zinc blende aluminium nitride by HSE06@PBE => calculated widest gap near the Fermi level 4.610 eV, calculated gap between filled and empty levels 4.610 eV [expt.: band gap = 5.34 eV (zincblende)]
triclinic Li₅TiP₃ [P1̄] by hybrid DFT (HSE06) => calculated widest gap near the Fermi level 1.325 eV, calculated gap between filled and empty levels 1.325 eV
monoclinic Pb₂SnS₃ [P2₁/m], Al atom occupying a Pb lattice site (Al_Pb) (site 2 of 2), 1-in-8 replacement by DFT-PBE => calculated widest gap near the Fermi level 0.206 eV, calculated gap between filled and empty levels 0.000 eV
beta-Ge3N4 [P63/m] by DFT-PBE => calculated widest gap near the Fermi level 1.746 eV, calculated gap between filled and empty levels 1.746 eV
trigonal K₂PtC₂ [P3̄m1], neutral Pt vacancy (V_Pt), supercell size: 30 atoms by PBE0@PBE => calculated widest gap near the Fermi level 2.699 eV, calculated gap between filled and empty levels 2.699 eV
hexagonal tungsten sulfide selenide [P6̄m2], Te atom occupying a S lattice site (Te_S), 1-in-8 replacement by GFN1-xTB (tight binding) => calculated widest gap near the Fermi level 1.220 eV, calculated gap between filled and empty levels 1.220 eV [expt.: WSeS (P3m1): optical gap = 1.84 eV (film, 1 layer, photoluminescence band centre)]
tetragonal ordered Cd₀.₅Mg₀.₅Cl₂ [I4̄], Au atom occupying a Cd lattice site (Au_Cd), 1-in-5 replacement by DFT-PBEsol => calculated widest gap near the Fermi level 1.804 eV, calculated gap between filled and empty levels 0.330 eV
trigonal Sn₃SSe₅ [P31m], neutral H interstitial (Hᵢ), supercell size: 27 atoms by DFT (r2SCAN) => calculated widest gap near the Fermi level 0.960 eV, calculated gap between filled and empty levels 0.000 eV [expt.: undoped Sn3SSe5 (alloy, P-3m1): optical gap = 1.41 eV (300 K, piezoreflectance)]
trigonal ordered Mg₀.₅Cd₀.₅Te [P3m1], Sb atom occupying a Te lattice site (Sb_Te) (site 4 of 6), 1-in-18 replacement by DFT (r2SCAN) (remark: doubtful: the moment doesn't fit the electron count, so bands are partly filled on this k-mesh) => calculated widest gap near the Fermi level 1.484 eV, calculated gap between filled and empty levels 0.000 eV
trigonal ordered InSe₀.₅S₀.₅ [P3̄m1], neutral S-on-In antisite defect (S_In) (next to 1 In and 3 S), supercell size: 32 atoms by PBE+D3(BJ) => calculated widest gap near the Fermi level 0.601 eV, calculated gap between filled and empty levels 0.000 eV
tohdite (HAl₅O₈), neutral O vacancy (V_O) (site 3 of 4), supercell size: 28 atoms by PBE0 => calculated widest gap near the Fermi level 4.737 eV, calculated gap between filled and empty levels 4.737 eV
rhombohedral ordered MgTe₀.₂₅Se₀.₇₅ [R3m], As atom occupying a Se lattice site (As_Se) (site 1 of 3), -3% biaxial strain in the (0001) plane (indexed on the ordered cell), 1 in 12 by DFT-PBE (remark: doubtful: the moment doesn't fit the electron count, so bands are partly filled on this k-mesh) => calculated widest gap near the Fermi level 1.540 eV, calculated gap between filled and empty levels 0.000 eV
monoclinic TiSiC₂ [Cm], As atom occupying a C lattice site (As_C) (site 3 of 10), 1-in-20 replacement by HSEsol (remark: doubtful) => calculated widest gap near the Fermi level 0.628 eV
RuSe2 [Pnnm], I substituting for Se, 6.25% I by rev-vdW-DF2 (remark: doubtful: the moment doesn't fit the electron count, so bands are partly filled on this k-mesh) => calculated widest gap near the Fermi level 0.427 eV, calculated gap between filled and empty levels 0.000 eV [expt.: undoped RuSe2 (Pa-3): band gap = 0.9 eV]
monoclinic ordered In₀.₂Al₀.₈Sb [Cm] by revTPSS => calculated widest gap near the Fermi level 0.882 eV, calculated gap between filled and empty levels 0.882 eV
monoclinic ordered Hf₀.₅Zr₀.₅GeO₄ [C2], neutral O vacancy (V_O) (site 2 of 2), supercell size: 24 atoms by HSE06@PBE => calculated widest gap near the Fermi level 4.051 eV, calculated gap between filled and empty levels 4.051 eV